{"compound": "NiRu2Si6", "space_group": "Immm", "method": "GGA-PBE", "lattice constant a [Å]": 3.850, "lattice constant b [Å]": 6.030, "lattice constant c [Å]": 11.14, "density [g/cm³]": 5.514, "mean distance to the nearest neighbour [Å]": 2.351, "shortest distance between two atoms [Å]": 2.301}
{"compound": "Pd2SrAs2", "space_group": "I4/mmm", "method": "GGA-PBE", "lattice constant a [Å]": 4.446, "lattice constant c [Å]": 10.38, "experimental value": "a = 4.383, c = 10.179 Å"}
{"compound": "ordered Ge1.5Si1.5N4", "space_group": "Pm", "method": "GGA-PBEsol", "lattice constant a [Å]": 7.813, "lattice constant b [Å]": 2.994, "lattice constant c [Å]": 7.845}
{"compound": "TaAlO4", "space_group": "Cmmm", "system": "substitutional titanium on the tantalum site, 1 of 4 replaced", "method": "GGA-PBEsol", "lattice constant a [Å]": 6.383, "lattice constant b [Å]": 6.493, "lattice constant c [Å]": 2.958, "mean distance from the doped site to its 6 nearest neighbours [Å]": 1.957, "change in volume per atom [%]": -1.307}
{"compound": "NiCo2Si6", "space_group": "P-3m1", "system": "substitutional arsenic on the silicon site (next to 1 Co and 3 Ni), 1 of 24 replaced", "method": "GGA-PBEsol", "lattice constant a [Å]": 3.786, "lattice constant c [Å]": 9.224, "mean distance from the doped site to its 4 nearest neighbours [Å]": 2.339, "change in volume per atom [%]": 1.070}
{"compound": "ZnHgCdS3", "space_group": "P3m1", "system": "biaxially strained by +2% in the ordered crystal's own (0001) plane", "method": "GGA-PBE", "lattice constant a [Å]": 4.170, "lattice constant c [Å]": 9.921}
{"compound": "ordered W0.5Mo0.5Te2", "space_group": "P-6m2", "system": "substitutional antimony on the tellurium site (next to 3 W), 1 of 16 replaced", "method": "rev-vdW-DF2", "lattice constant a [Å]": 3.546, "lattice constant c [Å]": 13.79, "mean distance from the doped site to its 3 nearest neighbours [Å]": 2.750, "change in volume per atom [%]": -1.529}
{"compound": "wolframite WNiO4", "method": "r²SCAN", "remark": "not the ground state", "lattice constant a [Å]": 4.583, "lattice constant b [Å]": 5.661, "lattice constant c [Å]": 4.903, "experimental value": "a = 4.599, b = 5.661, c = 4.907 Å (powder, on the paper's own axes)"}
{"compound": "Al3NiPt", "space_group": "P3m1", "system": "substitutional gallium on the nickel site, 1 of 6 replaced", "method": "r²SCAN", "lattice constant a [Å]": 4.159, "lattice constant c [Å]": 5.034, "mean distance from the doped site to its 11 nearest neighbours [Å]": 2.728, "change in volume per atom [%]": 2.161}
{"compound": "Ga2AlLi3S3Se3", "space_group": "Cm", "method": "rVV10", "lattice constant a [Å]": 6.373, "lattice constant b [Å]": 11.02, "lattice constant c [Å]": 6.613}
{"compound": "CuBaP", "space_group": "P6_3/mmc", "system": "substitutional sulfur on the phosphorus site, 1 of 8 replaced", "method": "r²SCAN", "lattice constant a [Å]": 4.179, "lattice constant c [Å]": 9.255, "mean distance from the doped site to its 3 nearest neighbours [Å]": 2.627, "change in volume per atom [%]": 0.050}
{"compound": "TlPF6", "space_group": "R-3m", "system": "biaxially strained by -1% in the ordered crystal's own (0001) plane", "method": "GGA-PBEsol", "lattice constant a [Å]": 5.297, "lattice constant c [Å]": 14.77}
{"compound": "InSc2YN4", "space_group": "I-4m2", "method": "GGA-PBEsol", "lattice constant a [Å]": 4.623, "lattice constant c [Å]": 9.232}
{"compound": "CoPtSi2", "space_group": "Pmc21", "system": "Au substituting for Pt, 25% Au", "method": "r²SCAN", "lattice constant a [Å]": 3.423, "lattice constant b [Å]": 5.902, "lattice constant c [Å]": 5.286, "mean distance from the doped site to its 10 nearest neighbours [Å]": 2.668, "change in volume per atom [%]": 1.165}
{"compound": "NiPtCo2Si4", "space_group": "Pm", "system": "substitutional aluminum on the silicon site (site 1 of 4), 12.5% Al doping", "method": "r²SCAN", "lattice constant a [Å]": 5.205, "lattice constant b [Å]": 3.265, "lattice constant c [Å]": 5.938, "mean distance from the doped site to its 8 nearest neighbours [Å]": 2.507, "change in volume per atom [%]": 0.918}
{"compound": "monoclinic BiVO4", "space_group": "C2/c", "method": "r²SCAN", "lattice constant a [Å]": 7.254, "lattice constant b [Å]": 11.62, "lattice constant c [Å]": 5.130, "experimental value": "a = 5.194, b = 5.09, c = 11.697 Å (monoclinic clinobisvanite, I2/b setting, on the paper's own axes)"}
{"compound": "ordered W0.25Mo0.75N", "space_group": "P3m1", "system": "substitutional oxygen on the nitrogen site (site 8 of 8), 12.5% O doping", "method": "DFT-LDA", "lattice constant a [Å]": 2.805, "lattice constant c [Å]": 23.06, "mean distance from the doped site to its 6 nearest neighbours [Å]": 2.330, "change in volume per atom [%]": 1.292}
{"compound": "NbTi3Si8", "space_group": "Amm2", "system": "substitutional arsenic on the silicon site (next to 2 Nb, 4 Si and 2 Ti), 12.5% As doping", "method": "GGA-PBEsol", "lattice constant a [Å]": 7.198, "lattice constant b [Å]": 3.551, "lattice constant c [Å]": 13.57, "mean distance from the doped site to its 8 nearest neighbours [Å]": 2.630, "change in volume per atom [%]": 2.570}
{"compound": "In4CuAg", "space_group": "I422", "system": "substitutional magnesium on the silver site, 1 of 4 replaced", "method": "GGA-PBE", "lattice constant a [Å]": 6.935, "lattice constant c [Å]": 5.519, "mean distance from the doped site to its 10 nearest neighbours [Å]": 2.939, "change in volume per atom [%]": 1.027}
{"compound": "SnMg2SiN4", "space_group": "I-4", "system": "substitutional sulfur on the nitrogen site, 1 of 20 replaced", "method": "GGA-PBE", "lattice constant a [Å]": 4.794, "lattice constant c [Å]": 9.033, "mean distance from the doped site to its nearest neighbour [Å]": 2.219, "change in volume per atom [%]": 3.851}
{"compound": "Ti2SiGe", "space_group": "Pmmm", "method": "GGA-PBE", "lattice constant a [Å]": 3.673, "lattice constant b [Å]": 3.789, "lattice constant c [Å]": 4.440}
{"compound": "thorutite (Ti2ThO6)", "method": "r²SCAN", "lattice constant a [Å]": 9.851, "lattice constant b [Å]": 3.822, "lattice constant c [Å]": 7.050, "density [g/cm³]": 6.066, "mean distance to the nearest neighbour [Å]": 1.937, "β of the conventional cell [°]": 119.1, "experimental value": "a = 9.822, b = 3.824, c = 7.036 Å (on the paper's own axes), density = 6.08 g/cm³ (synthetic, solid-state reaction at 1610 C, X-ray diffraction)"}
{"compound": "tetragonal WO3", "space_group": "P4/ncc", "method": "GGA-PBEsol", "lattice constant a [Å]": 5.272, "lattice constant c [Å]": 7.833, "density [g/cm³]": 7.073, "mean distance to the nearest neighbour [Å]": 1.837, "shortest distance between two atoms [Å]": 1.772, "experimental value": "a = 5.288, c = 7.863 Å (diffraction); WO3 (P21/c): density = 7.27 g/cm³ (X-ray density)"}
{"compound": "ordered HfTe1.5S1.5", "space_group": "Pm", "method": "PBE+D3(BJ)", "lattice constant a [Å]": 5.866, "lattice constant b [Å]": 3.682, "lattice constant c [Å]": 9.580, "density [g/cm³]": 6.851, "mean distance to the nearest neighbour [Å]": 2.551, "β of the conventional cell [°]": 101.7}